Simulation summary

We ran SevenNet-l3i5 (machine-learned potential) on rhombohedral CdZn<sub>3</sub>O<sub>4</sub> (R3m) and found that its formation energy is -1.29 eV/atom.
We ran DFT-LDA on monoclinic Hf<sub>2</sub>ZrN<sub>4</sub> (C2/m) (remark: doubtful: it includes the strain energy of another functional's geometry) and found that its formation energy is -1.94 eV/atom.
We ran PET-OMAD-S (machine-learned potential) on tetragonal AlBP<sub>2</sub> (P-4m2) (-0.5% (001) biaxial strain) and found that its average volume per atom is 15.6 Å³/atom.
We ran r2SCAN meta-GGA on MnPb (P213) and found that its magnetization M is 1.98 Bohr magnetons per atom.
When rhombohedral BaBiO3 (R-3) (-0.8% uniaxial strain along [0001]) is calculated with HSE06 hybrid DFT, the theoretical minimum vertical band gap is 2.098 eV, the strain energy is 0.436 meV per atom and the tension-positive uniaxial stress is -1.071 GPa.
We ran HISS on rhombohedral Fe<sub>2</sub>Co<sub>2</sub>Al (R-3m) and found that its magnetization M is 1.89 Bohr magnetons per atom.
Experimentally, AgGaSe2 (I-42d) has a volume of 24.42 Å³/atom (diffraction). We ran LAK on chalcopyrite silver selenogallate (I-42d) and found that its average volume per atom is 26.4 Å³/atom.
We ran N12 on MgTiZn (P4/nmm) and found that its bulk modulus K is 73 GPa.